DFT results

When Li2OsO3 [C2/m] is calculated with DFT-r2SCAN, the volume is 8.9 Å³/atom. We ran DFT-r2SCAN on ZnMn2O3 [Cmc21, no. 36] and found that its density is 4.91 g/cm³, its energy above competing phases is 13 meV/atom and its cohesive energy is 4.54 eV/atom. When Sr2CuIrO6 [I4/m] is calculated with DFT-r2SCAN, the calculated band gap is 0.55 eV. We ran DFT-r2SCAN on YWCo3B4 [P21/m, no. 11] and found that its formation energy is -0.32 eV/atom. We ran r²SCAN+rVV10 on TlBaBr3 [Pnma] and found that its calculated band gap is 3.15 eV. When Cs2CuFeO4 [I-4, no. 82] is calculated with r²SCAN+rVV10, the largest atomic moment is 2.88 μB, the magnetisation is 0.25 T, the size of the spin polarisation at Fermi level is 100 % and the lead of parallel spins over the best other order is 146 meV per magnetic atom. When Na3BN2 [P42/mnm, no. 136] is calculated with DFT-r2SCAN, the net magnetic moment is 0.00 μB/atom. When Li10Ge5IrO18 [C2, no. 5] is calculated with DFT-r2SCAN, the volume is 9.1 Å³/atom. When Li2MgGe [F-43m, no. 216] is calculated with DFT-HSE06, the calculated band gap is 0.35 eV. We ran r²SCAN+rVV10 on La6NiI10 [P-1, no. 2] and found that its net magnetic moment is 0.00 μB/atom. We ran DFT-r2SCAN on ScV2Sb [Fm-3m, no. 225] and found that its net magnetic moment is 0.00 μB/atom. When NaV2O4 [C2/c, no. 15] is calculated with r²SCAN+U, the formation energy is -2.40 eV/atom. When MnFeF5 [Ima2] is calculated with r²SCAN+U, the formation energy is -2.73 eV/atom. We ran DFT-PBE on Rb2ZnO2 [I4/mmm, no. 139] and found that its formation energy is -1.27 eV/atom. When GeO2 (germanium(IV) oxide) [Pnma, no. 62] is calculated with DFT-HSE06, the bulk modulus in HSE06 is 159 GPa, the shear modulus in HSE06 is 93 GPa and the Young's modulus in HSE06 is 233 GPa. Measurements on GeO2 (amorphous) find a bulk modulus of 23 GPa and a Young's modulus of 43 GPa. Measurements on GeO2 (amorphous, vitreous) find a shear modulus of 18.1 GPa (298 K). When La2VTcO6 [R-3, no. 148] is calculated with r²SCAN+U, the volume is 12.5 Å³/atom. When BiZnO2Br [P4mm] is calculated with r²SCAN+rVV10, the calculated least direct gap is 3.20 eV. When CuPt11O16 [P-42m] is calculated with DFT-r2SCAN, the formation energy is -0.57 eV/atom. When Pb2InNbO6 (PIN) [P21/c, no. 14] is calculated with DFT-r2SCAN, the formation energy is -2.01 eV/atom. When SrPt3Ga2 [P6/mmm, no. 191] is calculated with DFT-r2SCAN, the net magnetic moment is 0.00 μB/atom. When gamma-Na2UF6 is calculated with DFT-r2SCAN, the formation energy is -3.62 eV/atom. We ran DFT-PBE on FeBe2 [P-62m, no. 189] and found that its volume is 8.4 Å³/atom. Experiment gives FeBe2 (P63/mmc) a volume of 8.84 Å³/atom (diffraction). We ran DFT-r2SCAN on ordered MnGa0.6Al0.4 [P4/mmm, no. 123] and found that its formation energy is -0.27 eV/atom. We ran DFT-r2SCAN on CeNCl [P4/nmm] and found that its formation energy is -2.15 eV/atom. We ran r²SCAN+rVV10 on inverse spinel nickel thioindate [Imma, no. 74] and found that its largest atomic moment is 1.42 μB, its magnetisation is 0.00 T and its lead of parallel spins over the best other order is -37 meV per magnetic atom. We ran DFT-PBE on rhombohedral neodymium aluminium borate and found that its volume is 9.5 Å³/atom. When Co2O3 (dicobalt trioxide) [C2/m, no. 12] is calculated with r²SCAN+rVV10, the density is 5.79 g/cm³, the energy above competing phases is 115 meV/atom and the cohesive energy is 4.98 eV/atom. In experiments on Co2O3 (phase not stated), the density is 5.18 g/cm³ (288 to 298 K). When WAsOF7 [P1, no. 1] is calculated with r²SCAN+D4, the density is 4.59 g/cm³. When cubic elpasolite Cs2KCrF6 is calculated with DFT-PBE, the formation energy is -2.83 eV/atom. When Mn6VO8 [P-42m, no. 111] is calculated with r²SCAN+U, the density is 4.08 g/cm³. We ran DFT-r2SCAN on NaCl-type silver monoiodide and found that its net magnetic moment is 0.00 μB/atom. When TlMnZrF7 [Cmcm, no. 63] is calculated with r²SCAN+U+rVV10 (remark: the magnetic order is undecided), the largest atomic moment is 4.28 μB, the magnetisation is 0.00 T and the lead of parallel spins over the best other order is 0.0 meV per magnetic atom.